Simulation summary

Zn5SeTe4 (I-4) by SevenNet-0 (machine-learned potential) => volume per atom 28.3 Å^3/atom
IrNi4CuAl4 (Cm), -3% biaxial strain in the (100) plane by DFT-PBEsol => volume per atom 11.6 Å^3/atom
intermetallic MnAl3 (P4_2/mnm), (001)-plane biaxial strain: -0.8% by DFT-r2SCAN => D(E) averaged from about 0.4 eV below to about 0.4 eV above E_F 0.214 states/eV per atom, near-E_F spin polarization 46.97 %, largest single-site spin moment (m_max) 1.133 Bohr magnetons
Mg2NbN3 (magnesium niobium nitride) (C2/c) by PET-OMat-S (machine-learned potential) => bulk modulus 141 GPa
intermetallic LaMg5 (F-43m) by DFT-HSE06 => E_f -0.04 eV per atom
intermetallic Fe5Pt4Ni (Pmmm) by MS1 => D(E) averaged from about 0.2 eV below to about 0.2 eV above E_F 0.590 states/eV per atom, near-E_F spin polarization -39.49 %, largest single-site spin moment (m_max) 3.089 Bohr magnetons
CdCu2SeSnTe3 (P1) by MACE-MPA-0 (machine-learned potential) => bulk modulus 42 GPa
Ti2NbCu12 (I4/m), at 10 GPa by DFT-HSE06 => D(E) averaged from about 0.4 eV below to about 0.4 eV above E_F 0.425 states/eV per atom
BrI5Zr2 (Amm2) by PET-OMat-S+D3(BJ) (machine-learned potential) => VRH shear modulus G 9.95 GPa, E_VRH 24.44 GPa, ν_H 0.228
Ga2AlP3 (gallium aluminum phosphide) (Cm) by DFT-PBEsol (remark: doubtful) => CBM effective mass 0.28 m0
yttrium tantalate (Cmc2_1), uniaxially strained by -1.5% along [001] by DFT-PBEsol => volume per atom 12.9 Å^3/atom [experiment: unstrained YTaO4 (P2/c): volume 12.25 Å³/atom (diffraction)]
Ca6Sc2O (calcium scandium oxide) (Fm-3m) by SevenNet-l3i5 (machine-learned potential) => VRH shear modulus G 11.20 GPa, E_VRH 29.31 GPa, elastic stiffness c11 36.11 GPa, elastic stiffness c12 20.23 GPa, elastic stiffness c44 14.10 GPa, ν_H 0.309
Cu4HgSn (C2/m) by DFT-PBEsol => E_f 0.08 eV per atom
Cu2InAlSe4 (copper indium aluminum selenide) (Aem2) by AK13 => median optical excitation energy 4.484 eV
CHf2Tl MAX phase by DFT-PBEsol => D(E) averaged from about 0.2 eV below to about 0.2 eV above E_F 0.247 states/eV per atom
Mg4Bi2O (magnesium bismuth oxide) (I4/mmm) by DFT-r2SCAN => E_f -0.98 eV per atom